Calculations on La13Nd6O28 (space group P-3m1) with r²SCAN (remark: 4f moments left out) yield a net spin moment of 0.0 μB/atom.
Calculations on Nd₂SmPa₃O₁₂ (neodymium samarium protactinium oxide) (space group Imma) with r²SCAN (remark: 4f moments left out) yield a net spin moment of 0.0 μB/atom.
Calculations on CeY₂Nb₃O₁₂ (cerium yttrium niobium oxide) (space group C2/c) with r²SCAN (remark: the magnetic order is undecided) yield a net spin moment of 0.1 μB/atom.
Calculations on Na₂Si₂₅C₂₄H₁₅I (space group P1) with HSEsol yield a net spin moment of 0.0 μB/atom.
With r²SCAN+rVV10, we obtain for TlZr₂Se₄ (thallium zirconium selenide) (space group Cmcm) a net spin moment of 0.0 μB/atom.
Calculations on LiY9W4O24 (space group P-1) with r²SCAN yield a net spin moment of 0.0 μB/atom.
With r²SCAN+D4, we obtain for Bi₂Ge₃Se₆ (space group R3m) a net spin moment of 0.0 μB/atom.
With r²SCAN, we obtain for FeB (iron boride) (space group Cmcm) a net spin moment of 1.0 μB/atom. Measurements on FeB (beta-FeB type, Pnma) find a saturation moment per atom of 0.55 μB (4 K, magnetometry).
With optB86b-vdW, we obtain for Sn2Nb2Se4Cl3 (space group R3) a net spin moment of 0.0 μB/atom.
Calculations on NaTlO₂ (sodium thallium oxide) (space group R3̄m) with HSE06 yield a net spin moment of 0.0 μB/atom.
Calculations on Sc₄ZrC₃SbHF (space group P6₃mc) with r²SCAN yield a net spin moment of 0.0 μB/atom.
With r²SCAN+rVV10, we obtain for AlV₂O₅ (aluminum vanadium oxide) (space group Cmcm) a net spin moment of 0.0 μB/atom.